Simulation summary

[PET-OMAD-S (machine-learned potential)] InAlN2 (space group #122) (remark: without LO-TO splitting): highest zone-center phonon = 687 cm⁻¹
[PET-MAD-S 1.6 (machine-learned potential)] hcp Zn (space group P63/mmc), +3% biaxial strain in the (11-20) plane (remark: doubtful: it relaxed to a cell whose proportions differ from the given one's by over 8%): energy relative to the unstrained cell = 11.72 meV/atom, mean in-plane stress, positive in tension = 3.948 GPa
[PET-MAD-S 1.6 (machine-learned potential)] aluminum nitride (AlN), +1.5% uniaxial strain along [1-100]: mean lattice thermal conductivity at 300 K = 261.6 W/(m K), lattice thermal conductivity across the c axis at 300 K = 262.9 W/(m K), lattice thermal conductivity along the c axis at 300 K = 259.0 W/(m K), mean lattice thermal conductivity at 300 K with a single isotope of each element = 261.9 W/(m K); vs observed: unstrained AlN (P63mc): thermal conductivity = 170 W/(m K) (packaging material); unstrained AlN (wurtzite, P63mc): thermal conductivity = 180 W/(m K) (ceramic)
[GW (G0W0@PBE)] rock-salt BaSe (space group Fm-3m), -1.5% uniaxial strain along [110], other dimensions held: calculated smallest direct gap = 3.243 eV; vs observed: unstrained BaSe (NaCl structure, Fm-3m): smallest direct gap = 3.66 eV (2 K, at X)
[r2SCAN] TiTaGe2 (space group R-3m): resistivity times mean free path, ρλ (mean over directions) = 12.96 10⁻¹⁶ Ω m², resistivity times mean free path, ρλ (in the basal plane) = 12.79 10⁻¹⁶ Ω m², resistivity times mean free path, ρλ (along c) = 13.32 10⁻¹⁶ Ω m², Poisson's ratio (Hill average) = 0.309, longitudinal speed of sound in a polycrystal = 4.956 km/s, transverse speed of sound in a polycrystal = 2.606 km/s
[SCAN] half-Heusler TiNiSi: calculated smallest direct gap = 1.569 eV
[PET-OMAD-S (machine-learned potential)] alpha-tin: volume = 34.8 Å³ per atom; vs observed: volume = 34.19 Å³/atom (diffraction)
[PET-OMAD-S (machine-learned potential)] MgSc3B8 (space group #191): elastic Debye temperature = 1062 K